Simulation summary

compound	symmetry	functional	volume [Å³ per atom]	measured
rhombohedral Na2LuBiS4	R-3m	r²SCAN+rVV10	22	-
PaO2I	C2/m	r²SCAN+rVV10	22	-
GdNi2	Fd-3m	DFT-r2SCAN	15	-
orthorhombic aluminum fluoride oxide	Pmn21	r²SCANh	9	-
orthorhombic ScTiCrB6	Pmma	DFT-PBE	9	-
orthorhombic Er7Au2Po2	Imm2	DFT-r2SCAN	28	-
orthorhombic LiSrLa3MnO8	Amm2	r²SCAN+U	13	-
tetragonal Mn5Al8	I4/mmm	DFT-r2SCAN	15	-
orthorhombic rubidium metaarsenite	Pbcm	r²SCAN+rVV10	19	volume 19.13 Å³/atom (diffraction)
Ca2HgTeO6	P-1	DFT-PBEsol	14	-
orthorhombic Ta3Ni4IrPt2	Pmmn	DFT-r2SCAN	14	-
monoclinic HSI	P21	r²SCAN+rVV10	24	-
monoclinic Li3Co2SbO6	-	r²SCAN+U	10	-
orthorhombic LiMnGeF7	Pnn2	r²SCAN+rVV10	11	-
HgV2O6	C2/m	DFT-PBE	15	HgV2O6 (Pbca): volume 11.69 Å³/atom (293 K, diffraction)
orthorhombic FePtSi	Pnma	DFT-r2SCAN	14	-
KWF7	R3m	DFT-PBE	28	-
monoclinic strontium hydroxide fluoride	Cm	r²SCAN+rVV10	12	-
Fe2O3	C2/c	r²SCAN+U	11	volume 10.07 Å³/atom (293 K, diffraction)
AgTiF6	P-1	DFT-PBE	16	volume 14.10 Å³/atom (diffraction)
monoclinic Tb4Nb2O11	Cm	DFT-PBE	13	-
ε-gallium monoselenide	-	DFT-PBE	29	volume 24.14 Å³/atom (diffraction)
FeRe2O8	C2/m	r²SCAN+rVV10	15	-
orthorhombic Sr2Lu6O11	Fdd2	DFT-HSE06	14	-